Benchmark for Na3GdMn3O3(AsO4)3 (P63/m)

Volume. Measurements give 12.68 Å³/atom (293 K, diffraction). Calculations give 12.79 Å³/atom with r²SCAN+U.